Calculated properties

Calculations on CdHgZn2S4 [P3m1] ((0001)-plane biaxial strain: +2%, cell clamped out of plane) with HSE06@PBE yield a theoretical Eg (direct) of 1.597 eV.
With HSE06, we obtain for BiSbSe3 [Cm] (remark: doubtful: the step to a band edge, which was taken from another method's bands, may not hold here) a theoretical Eg (direct) of 0.549 eV.
Calculations on 3C-silicon carbide (uniaxial strain ε = -1% along [001]) with HSE06@PBE yield a theoretical Eg (direct) of 5.754 eV. Measurements on unstrained SiC (cubic, F-43m) find a smallest direct gap of 6.0 eV (300 K).
With vdW-DF-cx, we obtain for HfZrC2O8 [I-4m2] (under 1.5 GPa pressure) a theoretical Eg (direct) of 4.551 eV.
With PBEsol, we obtain for Sr2ZrTiO6 [Fm-3m] (uniaxial strain ε = +1% along [111]) a theoretical Eg (direct) of 2.411 eV.
With HSE06@PBE, we obtain for Rb2PbO3 [Cmc21] ((001) plane strained biaxially by -1%) a theoretical Eg (direct) of 2.751 eV.
Calculations on Mg2Cd3HgTe6 [Cm] ((100) plane strained biaxially by +3%) with HSE06@PBE yield a theoretical Eg (direct) of 1.268 eV.
Calculations on VFeP [F-43m] with AM05 yield a theoretical Eg (direct) of 0.992 eV.
With PBE0@PBE, we obtain for a sheet of SiP a theoretical Eg (direct) of 3.212 eV.
With PBEsol, we obtain for strontium hafnate (SrHfO3) [P4/mbm] (uniaxial strain ε = +1.5% along [110]) a theoretical Eg (direct) of 3.766 eV. When SrHfO3 (Pnma) is measured, the band gap is 6.1 eV (film, spectroscopic ellipsometry).
With PBE0@PBE, we obtain for PbSiC2 [R3m] (-1% biaxial strain in the (0001) plane) a theoretical Eg (direct) of 2.057 eV.
With PBE, we obtain for titanium orthosilicate (TiSiO4) [F-43m] a theoretical Eg (direct) of 4.357 eV.
With HSE06@PBE, we obtain for pyrite-type zinc diselenide a theoretical Eg (direct) of 1.792 eV.
With LAK, we obtain for brookite TiO2 [Pbca] (+1% biaxial strain in the (001) plane, other dimensions held) a theoretical Eg (direct) of 2.924 eV. Measurements on unstrained TiO2 (brookite, Pbca) find a band gap of 3.0 eV.
With PBEsol, we obtain for a 2D sheet of Sb2SeTe2 (-3% in-plane biaxial strain) a theoretical Eg (direct) of 0.885 eV.
Calculations on zircon-type ScPO4 [I41/amd] with PBE0+D3(BJ)-ATM yield a theoretical Eg (direct) of 7.648 eV.
Calculations on MgCdHF3 [Cmcm] ((001)-plane biaxial strain: +1.5%, cell clamped out of plane) with HSE06+D3(BJ) yield a theoretical Eg (direct) of 6.178 eV.
Calculations on HfZr3O8 [P-4m2] with revPBE yield a theoretical Eg (direct) of 4.189 eV.
Calculations on CsRbCl2 [P-3m1] ((0001) plane strained biaxially by +2%) with PBE0 yield a theoretical Eg (direct) of 6.946 eV.
With HSE06, we obtain for Sc2InN3 [P-3m1] a theoretical Eg (direct) of 3.348 eV.
With HSE06@PBE, we obtain for Ga2Al4PAs5 [Cm] a theoretical Eg (direct) of 1.822 eV.
With PBEsol, we obtain for cubic GeTe [Fm-3m] a theoretical Eg (direct) of 0.165 eV.
Calculations on indium monoselenide (InSe) [R3m] (under 1.5 GPa pressure) with HSE06@PBE yield a theoretical Eg (direct) of 0.972 eV. Measurements on InSe (rhombohedral, R3m) at ambient pressure find a smallest direct gap of 1.35 eV.
With PBE0@PBE, we obtain for Na2BaMgPNO8 [P3] (uniaxial strain ε = +1.2% along [11-20]) a theoretical Eg (direct) of 7.337 eV.